Simulation summary

[HSE06 hybrid DFT] tetrafluorophosphorane (PHF4) in P21/c, no. 14: calculated band gap = 9.6 eV
[HSE06 hybrid DFT] Tl6SBr4 in P4/mnc, no. 128: calculated band gap = 2.1 eV
[HSE06 hybrid DFT] BaAgBiTe3 in P21/m, no. 11: calculated band gap = 1.3 eV
[HSE06 hybrid DFT] CaHf(AsO4)2 in I-4m2, no. 119: calculated band gap = 5.7 eV
[r2SCAN meta-GGA] YAgGa3 in I4mm: calculated band gap = 0.0 eV
[HSE06 hybrid DFT] Rb2Cu2NiF6 in C2/m, no. 12: calculated band gap = 3.4 eV
[HSE06 hybrid DFT] Ag2PbAuCl8 in P2/m, no. 10: calculated band gap = 0.0 eV
[GW (G₀W₀@HSE06)] BeGeSb2 in I-42d, no. 122: calculated band gap = 0.8 eV
[HSE06 hybrid DFT] C12H22N6O10 in P-1, no. 2: calculated band gap = 4.2 eV
[HSE06 hybrid DFT] BaAg2SiF8 in P2/m, no. 10: calculated band gap = 4.2 eV
[HSE06 hybrid DFT] C7H7Cl2CuNO in P-1, no. 2: calculated band gap = 3.1 eV
[HSE06 hybrid DFT] Sr6PS2Br3 in C2/m, no. 12: calculated band gap = 0.0 eV
[r2SCAN meta-GGA] LaTiRh in P4/nmm, no. 129: calculated band gap = 0.0 eV
[HSE06 hybrid DFT] RbCdHfF7 in Cmcm: calculated band gap = 7.4 eV
[r2SCAN meta-GGA] Ti2PdN in R3m, no. 160: calculated band gap = 0.0 eV
[r2SCAN meta-GGA] Sc2PtSi in Amm2: calculated band gap = 0.0 eV
[HSE06 hybrid DFT] Sr2CaRuO6 in P21/c, no. 14: calculated band gap = 1.1 eV
[r2SCAN+rVV10] C15H13BrN2O in P21, no. 4: calculated band gap = 3.4 eV
[HSE06 hybrid DFT] ordered Ba0.5Sr0.5AgP in P-3m1, no. 164: calculated band gap = 0.7 eV
[HSE06 hybrid DFT] orthorhombic bismuth selenide in Pnma, no. 62: calculated band gap = 1.5 eV [experiment: Bi2Se3 (layered, ambient-pressure phase, R-3m): band gap = 0.16 eV (optical)]
[HSE06 hybrid DFT] C16H20Cl2FeMnN6O2 in P-1, no. 2: calculated band gap = 4.7 eV
[HSE06 hybrid DFT] Ag3OF2 in C2/m: calculated band gap = 1.3 eV
[r2SCAN+U] ZnCoPuO6 in P-31c, no. 163: calculated band gap = 1.3 eV
[HSE06 hybrid DFT] C4H12AgNSe5 in Cc, no. 9: calculated band gap = 1.9 eV